{"compound": "ordered Mg0.5Zn0.5Se", "space_group": "R-3m, No. 166", "system": "+2.25% shear strain between [11-20] and [0001]", "method": "GGA-PBEsol", "remark": "doubtful: the gap is so narrow that the bands may be inverted", "electron effective mass [electron masses]": 0.27}
{"compound": "Ca2AsBr", "space_group": "R-3m", "method": "PBEsol+D3", "electron effective mass [electron masses]": 0.40}
{"compound": "GaAl2BN4", "space_group": "I-42m, No. 121", "method": "GGA-PBEsol", "electron effective mass [electron masses]": 0.38}
{"compound": "B4SbP3", "space_group": "P-43m", "method": "LDA", "electron effective mass [electron masses]": 0.31}
{"compound": "zinc-blende GaP", "space_group": "F-43m", "method": "revPBE", "electron effective mass [electron masses]": 0.32, "expt.": "electron mass 0.254 m_e (n-type, cyclotron mass, B along [100], pulsed-field cyclotron resonance)"}
{"compound": "rorisite (CaFCl)", "space_group": "P4/nmm, No. 129", "method": "GGA-PBEsol", "electron effective mass [electron masses]": 0.63}
{"compound": "ScGa2AlN4", "space_group": "P-4m2, No. 115", "method": "r²SCAN", "electron effective mass [electron masses]": 0.31}
{"compound": "antiperovskite potassium auride oxide", "system": "-1.5% biaxial strain in the (001) plane", "method": "PBEsol+D3", "remark": "doubtful", "electron effective mass [electron masses]": 0.29}
{"compound": "K2MgI4", "space_group": "I4/mmm, No. 139", "method": "optB88-vdW", "electron effective mass [electron masses]": 0.58}
{"compound": "Li3Sb", "space_group": "Fm-3m", "system": "+0.8% biaxial strain in the (001) plane", "method": "LDA", "electron effective mass [electron masses]": 0.38}
{"compound": "O3-NaRhO2", "space_group": "R-3m", "system": "-4.5% biaxial strain in the (0001) plane, other dimensions held", "method": "GGA-PBEsol", "electron effective mass [electron masses]": 0.76}
{"compound": "AlSb", "space_group": "F-43m", "system": "+2.25% uniaxial strain along [111]", "method": "optB88-vdW", "remark": "doubtful", "electron effective mass [electron masses]": 0.07, "expt.": "unstrained AlSb (zincblende, F-43m): electron mass 0.39 m_e"}
{"compound": "cubic tripotassium antimonide", "space_group": "Fm-3m, No. 225", "method": "r²SCAN", "electron effective mass [electron masses]": 0.16}
{"compound": "α-copper(I) gallium oxide", "system": "+3.6% uniaxial strain along [0001]", "method": "MS2", "electron effective mass [electron masses]": 0.43}
{"compound": "ScInN2", "space_group": "R3m", "system": "at 5 GPa", "method": "vdW-DF-cx", "electron effective mass [electron masses]": 0.21}
{"compound": "KO3Br", "space_group": "R3m, No. 160", "system": "+1.2% biaxial strain in the (0001) plane", "method": "r²SCAN", "electron effective mass [electron masses]": 0.67}
{"compound": "chalcopyrite-type LiPN2", "system": "+1% uniaxial strain along [100]", "method": "GGA-PBEsol", "electron effective mass [electron masses]": 0.45}
{"compound": "3C-SiC", "space_group": "F-43m", "system": "+1% biaxial strain in the (110) plane", "method": "GGA-PBEsol", "electron effective mass [electron masses]": 0.29, "expt.": "unstrained SiC (3C, F-43m): electron mass 0.32 m_e (conductivity)"}
{"compound": "Al3AsSb2", "space_group": "P3m1", "method": "GGA-PBEsol", "electron effective mass [electron masses]": 0.10}
{"compound": "rock-salt zinc monoxide", "method": "WC", "electron effective mass [electron masses]": 0.18, "expt.": "ZnO (P63mc): electron mass 0.3 m_e"}
{"compound": "germanium carbide", "space_group": "R-3m, No. 166", "system": "+1.2% uniaxial strain along [0001]", "method": "GLLB-SC", "electron effective mass [electron masses]": 0.30}
{"compound": "CaMg2Bi2", "space_group": "P-3m1, No. 164", "system": "at 4 GPa", "method": "WC", "electron effective mass [electron masses]": 0.29}
{"compound": "rutile-type silicon(IV) oxide", "method": "SCAN", "electron effective mass [electron masses]": 0.44, "expt.": "SiO2 (amorphous): electron mass 0.5 m_e (film, tunnelling effective mass, thermally grown thin oxide, Fowler-Nordheim tunnelling)"}
{"compound": "hexagonal Li3P", "space_group": "P63/mmc", "method": "GGA-PBE", "electron effective mass [electron masses]": 0.30}
{"compound": "smithsonite (zinc(II) carbonate)", "method": "GLLB-SC", "electron effective mass [electron masses]": 0.71}
{"compound": "cadmium(II) telluride", "method": "LDA", "electron effective mass [electron masses]": 0.05, "expt.": "electron mass 0.1 m_e (298 K)"}
{"compound": "zinc-blende AlP", "space_group": "F-43m", "system": "+1.6% uniaxial strain along [001]", "method": "LDA", "electron effective mass [electron masses]": 0.32}
{"compound": "MgHgSeTe", "space_group": "R3m, No. 160", "method": "GGA-PBE", "remark": "doubtful: the gap is so narrow that the bands may be inverted", "electron effective mass [electron masses]": 0.03}
{"compound": "zinc-blende gallium mononitride", "method": "r2SCAN+D3(BJ)", "electron effective mass [electron masses]": 0.17, "expt.": "electron mass 0.15 m_e (zincblende)"}
{"compound": "cristobalite-type boron orthophosphate", "space_group": "I-4, No. 82", "system": "+3% biaxial strain in the (100) plane, other dimensions held", "method": "r²SCAN", "electron effective mass [electron masses]": 0.57}
{"compound": "cubic boron nitride", "system": "-1% biaxial strain in the (110) plane", "method": "GGA-PBE", "electron effective mass [electron masses]": 0.39}
{"compound": "MgZn2SSe2", "space_group": "I-4m2, No. 119", "method": "mBJ", "electron effective mass [electron masses]": 0.25}